According to optPBE-vdW, MgCu2Ga [C2/m] has a V/N of 14.7 A^3/atom. According to r2SCAN, ZrTe [P-6m2] has a V/N of 24.3 A^3/atom. In experiments on it, the volume is 23.68 Å³/atom (diffraction). According to MEAM (force field), AlN [R3m] (+1.6% uniaxial strain along [0001]) has a V/N of 10.5 A^3/atom. Measurements on unstrained AlN (P63mc) find a volume of 10.43 Å³/atom (diffraction). According to B3LYP+SOC, CsCuC2 [P4/mmm] has a V/N of 30.2 A^3/atom. At the HSE06 level, TiRuIr6 [P4/mmm] shows a V/N of 14.0 A^3/atom. According to SOGGA11, Rh2ZnAl [Fm-3m] (+1% uniaxial strain along [001]) has a V/N of 13.7 A^3/atom. At the rVV10 level, orthorhombic SiS2 [Ibam] shows a V/N of 24.4 A^3/atom. As measured, it has a volume of 24.65 Å³/atom (diffraction). According to r2SCAN, Hg6S5Se [P31m] (remark: doubtful: two programs disagree under PBEsol) has a V/N of 26.6 A^3/atom. At the PBEsol level, Ag2TiS3 [Cmc21] shows a V/N of 20.8 A^3/atom. According to SOGGA, monoclinic AlNbO4 [C2/m] (+1% biaxial strain in the (001) plane) has a V/N of 11.9 A^3/atom. According to optB86b-vdW, MgCuInSn [P3m1] has a V/N of 22.2 A^3/atom. According to AM05, Mg2Zn3S3Te2 [R3m] (-1% uniaxial strain along [1-100]) has a V/N of 24.6 A^3/atom. At the ωB97X level, GaAl2PAs2 [P3m1] shows a V/N of 22.0 A^3/atom. At the PBEsol level, InAl2N3 [P-3m1] (+0.8% uniaxial strain along [11-20]) shows a V/N of 9.7 A^3/atom. At the HSE06 level, In3Al2GaSb6 [C2/m] shows a V/N of 25.7 A^3/atom. According to r²SCAN+D3(BJ), GaBr2Cl [P1] has a V/N of 26.3 A^3/atom. According to r²SCAN+SOC, BeCuGaS3 [Cm] has a V/N of 17.1 A^3/atom. According to r2SCAN, SrAgP [P63/mmc] has a V/N of 23.3 A^3/atom. Experimentally, it has a volume of 23.09 Å³/atom (diffraction). According to r2SCAN, TiCu3 [Pmmn] (-1.5% uniaxial strain along [100]) has a V/N of 12.5 A^3/atom. According to revPBE0+SOC, Ca6HfO8 [Fm-3m] has a V/N of 14.7 A^3/atom. At the r²SCAN+SOC level, LuScZnIn [I4/mmm] (-3% biaxial strain in the (110) plane) shows a V/N of 21.0 A^3/atom. At the r2SCAN level, Ti3Ru4Al [R-3m] shows a V/N of 14.1 A^3/atom. According to OFR2, Rh2PtCuAl4 [R-3m] has a V/N of 13.3 A^3/atom. At the PET-OMat-S (machine-learned potential) level, LiScSn2O6 [R3] (+2.4% uniaxial strain along [0001]) shows a V/N of 12.1 A^3/atom.